rock-salt ScN (Fm-3m) by vdW-DF-cx => volume per atom 11.3 Å^3/atom; vs measured: volume 11.46 Å³/atom (diffraction)
Al2 As3 Ga1 In3 P3 (Cm) by DFT (PBEsol) => average electron effective mass 0.07 m_e
Cr5 O8 Tl1 (Pmna) by PBE+U => maximum spin magnetic moment on a single atom 3.710 Bohr magnetons
HfZr2TiO8 (I-42m), +1.5% uniaxial strain along [110] by DFT (r2SCAN) => directionally averaged hole effective mass (harmonic mean) 1.735 m_e, total energy per atom referenced to zero strain -0.190 meV per atom, axial stress under uniaxial loading (tensile positive) -0.066 GPa
Pt1 S4 Sn1 (C2/m) by DFT (r2SCAN) (remark: doubtful: it includes the strain energy of another functional's geometry) => ΔE$_f$ -0.51 eV per atom
demicheleite-(Br) (bismuth sulfobromide) (Pnma), biaxial ε$_∥$ = +1.5%, (100) plane by PBE+D3 => volume per atom 28.3 Å^3/atom; vs measured: unstrained BiSBr (Pnma): volume 26.00 Å³/atom (diffraction)
gold (Au), uniaxial strain ε = -1.6% along [001] by EAM (force field) => volume per atom 16.8 Å^3/atom; vs measured: unstrained Au (Fm-3m): volume 16.88 Å³/atom (293 K, diffraction)
IrPt2NiAl4 (Pmm2) by DFT (PBEsol) => electronic DOS in a window of about ±0.2 eV centered on the Fermi energy 0.357 states/eV per atom
Ge1 Si9 (Cm) by DFT (PBEsol) => average electron effective mass 0.26 m_e
In2AlN3 (P3m1) by AM05 => average electron effective mass 0.07 m_e
Pt1 Te4 Ti1 (P2/m) by DFT (LDA) => electronic DOS in a window of about ±0.2 eV centered on the Fermi energy 0.626 states/eV per atom
Cd1 Ga1 S4 Sb1 (I-4) by PET-OMAD-S (machine-learned potential) => ΔE$_f$ -0.38 eV per atom